Computed values

When undoped WBa2O5 (Pnma) is measured, the band gap is 3.9 eV (powder, UV-vis diffuse reflectance). At the r2SCAN meta-GGA level, Sc_W in WBa2O5 (#62) (1-in-4 replacement) shows a calculated widest gap near the Fermi level of 2.119 eV and a calculated gap between filled and empty levels of 0.301 eV. According to HSE06 hybrid DFT, Ge substituting for Ga (next to 4 As) in In3Ga2P2As3 (Imm2) (1 in 6) has a calculated widest gap near the Fermi level of 0.645 eV and a calculated gap between filled and empty levels of 0.000 eV.